[PBEsol] tantalum nitride (TaN) (P6₃/mmc), at the lattice parameters of HfN: electronic DOS in a window of about ±0.2 eV centered on the Fermi energy = 0.263 states/eV per atom
[PET-OMat-S (machine-learned potential)] BiNbSe₄ (Cm): bulk modulus = 14 GPa
[PW91] gray tin (tin) (remark: doubtful): electronic DOS in a window of about ±0.2 eV centered on the Fermi energy = 0.084 states/eV per atom
[PBEsol+D3] CaCd2As2 (P-3m1), -1.5% biaxial strain in the (0001) plane: volume per atom = 22.5 Å^3/atom [measured: unstrained CaCd2As2 (P-3m1): volume = 23.99 Å³/atom (diffraction)]
[LDA] BaSrZr2O6 (Imm2), at 20 GPa: electron band mass = 0.62 mₑ
[PBEsol] zinc-blende indium antimonide: volume per atom = 34.3 Å^3/atom [measured: volume = 34.12 Å³/atom (diffraction)]
[WC] Cr3Ge (Cmmm): computed energy gap = 0.00 eV [measured: Cr3Ge (A15, Pm-3n): band gap = 0 eV (a metal, no gap)]
[rVV10] alpha-MoCl3 (C2/m), -3.6% biaxial strain in the (001) plane: volume per atom = 21.6 Å^3/atom [measured: unstrained MoCl3 (C2/m): volume = 22.22 Å³/atom (diffraction)]
[rSCAN] bismuth antimonide (BiSb) (P6₃mc): volume per atom = 42.1 Å^3/atom
[PBEsol] KNaTaNbO₆ (Pmmm), biaxially strained by -0.8% in the (100) plane: computed E_g (direct) = 1.889 eV
[PBE] Mo₃Ti (Pm3̄n): density = 8.695 g cm⁻³, mean nearest-neighbour distance = 2.596 Å, lattice constant a = 5.043 Å, average of the 12 shortest interatomic distances from the Ti site = 2.819 Å
[SevenNet-l3i5 (machine-learned potential)] rhombohedral Al4C3 (R-3m), +1.2% biaxial strain in the (11-20) plane: volume per atom = 11.9 Å^3/atom [measured: unstrained Al4C3 (R-3m): volume = 11.42 Å³/atom (diffraction)]
[Tersoff (force field)] silica (SiO₂) (C2/c), -1.5% uniaxial deformation along [010]: energy relative to the unstrained structure = 0.746 meV atom⁻¹, longitudinal stress in uniaxial tension (+) or compression (−) = -0.990 GPa
[PBEsol] KScZr₂O₆ (Pmm2): volume per atom = 14.2 Å^3/atom
[PBEsol] tin diselenide (SnSe₂), ultrathin sheet, at the lattice parameters of ZrSe₂: mean nearest-neighbour distance = 2.694 Å, out-of-plane distance between the outermost atoms = 3.217 Å, average of the 6 shortest interatomic distances from the Sn site = 2.694 Å
[PBEsol] Pb4C3Ge (P-4m2): volume per atom = 21.5 Å^3/atom